Simulation summary

CsRbPt<sub>3</sub>S<sub>4</sub> (Fmm2, no. 42) was studied in PET-OMat-S (machine-learned potential), where its atomic volume equals 27.7 Å³/atom. HfTiSi<sub>2</sub> (Pmc2<sub>1</sub>, no. 26) was studied in PET-OMat-S (machine-learned potential), where its atomic volume equals 16.1 Å³/atom. black arsenic was studied in PBE+D3(BJ), where its atomic volume equals 21.7 Å³/atom. Measurements on it find a volume of 22.43 Å³/atom (diffraction). Within PBE+D3(BJ), ZrMoSe<sub>2</sub>Te<sub>2</sub> (Cm, no. 8) is found to have an atomic volume of 23.9 Å³/atom. MgZnCl<sub>4</sub> (P-1, no. 2) was studied in PBE+D3(BJ), where its atomic volume equals 21.6 Å³/atom. Within SevenNet-0 (machine-learned potential), Fe<sub>3</sub>Co<sub>2</sub>Pt (P4/mmm, no. 123) is found to have an atomic volume of 12.2 Å³/atom. ordered In0.25Ga0.25Al0.5P0.75As0.25 (No. 25) was studied in PBE+D4, where its atomic volume equals 22.2 Å³/atom. Cd<sub>4</sub>STe<sub>3</sub> (Pmm2, no. 25) was studied in DFT-LDA, where its atomic volume equals 30.6 Å³/atom. In<sub>2</sub>GaAl<sub>3</sub>N<sub>6</sub> (P31m, no. 157) was studied in DFT (PBE), where its atomic volume equals 12.5 Å³/atom. Within PET-MAD-S 1.6 (machine-learned potential), CsRbZrF<sub>6</sub> (P3m1, no. 156) is found to have an atomic volume of 18.5 Å³/atom. Y2Sc3N5 (Immm) was studied in PET-MAD-S 1.6 (machine-learned potential), where its atomic volume equals 12.7 Å³/atom. SrTiO3 (R3m) was studied in PBEsol+U (remark: doubtful: this method may have relaxed the cell to another structure than the given one), where its atomic volume equals 12.0 Å³/atom. Experiment gives SrTiO3 (Pm-3m) a volume of 11.91 Å³/atom (diffraction).